DFT results

RPBE gives antifluorite Mg2Ge (Fm-3m, cubic) a high-frequency dielectric constant of 17.1. When it is measured, the electronic permittivity is 13.9. HSE06 gives rock-salt SrSe (geometry optimized at the r²SCAN+rVV10 level) (remark: on the structure from r²SCAN+rVV10) a high-frequency dielectric constant of 4.67. Experimentally, it has an electronic permittivity of 4.33 (rock salt (B1)). r2SCAN+D3 gives B2 CsCl a high-frequency dielectric constant of 2.74. Experimentally, it has an electronic permittivity of 2.67. BLYP predicts that orthorhombic BaY2CuO5 (Pnma, orthorhombic) has a high-frequency dielectric constant of 6.04.